| crystal | symmetry | case | lab value | method | remark | result |
|---|---|---|---|---|---|---|
| La4Ti3O12 | R-3 | neutral Ti-on-La antisite (9-fold site), 38-atom cell | - | PBE | - | M_tot per cell 1 μ_B; maximum spin magnetic moment on a single atom 0.352 μ_B |
| SbBN2 (11-20) | R3m, rhombohedral | thickness t = 5.8 Å | - | PBEsol | doubtful: the cells may differ in a second way, such as a distortion that only some of them made, so their differences needn't come from the stated change | mean nearest-neighbor separation 1.685 Å; film thickness t from the outermost nuclear positions 5.424 Å; minimum nearest-neighbour distance 1.439 Å |
| ordered AlP0.75As0.25 | R3m, rhombohedral | Se_{P} defect (site 2 of 3), sublattice concentration 1/12 | - | LDA | doubtful | theoretical largest energy gap near the Fermi level 0.868 eV |
| NbWCr2N2 | P4/nmm | (100) surface, 9.0 Å film | - | r2SCAN | doubtful | work function 4.2 eV |
| ThPd2H2 (11-20) | P6/mmm, hexagonal | thickness t = 6.9 Å | - | PBEsol | - | work function 3.8 eV |
| GeSb2STe3 | R3m, rhombohedral | ultrathin sheet, layer count 2 | - | LDA | doubtful | EA 4.7 eV |
| Sb2SeTe2 | R3m, rhombohedral | - | Sb2SeTe2 (R-3m): volume = 30.32 Å³/atom (302 K, diffraction) | rev-vdW-DF2 | - | average volume per atom 31 Å3/atom |
| Al6AsP2Sb3 | P31m, trigonal | - | - | r2SCAN | - | theoretical band gap 0.8 eV |
| ZrTiSi4 | C2/m | (001) surface, 14.4 Å film | - | PBEsol | - | theoretical band gap 0.0 eV |
| ordered Si0.125Ge0.875 | Cm, monoclinic | Ge_{Si}^{0} defect, supercell size: 32 atoms | - | PBE | - | D(E) averaged from about 0.4 eV below to about 0.4 eV above E_F 0.060 states/eV per atom |
| NaAlGe (100) | P4/nmm, tetragonal | thickness t = 10.5 Å | - | r2SCAN | - | D(E) averaged from about 0.2 eV below to about 0.2 eV above E_F 0.159 states/eV per atom |
| ordered Al0.25In0.25Ga0.5Sb0.5As0.5 | Pm, monoclinic | - | - | PET-MAD-S 1.6 (machine-learned potential) | - | enthalpy of formation -0.3 eV atom⁻¹ |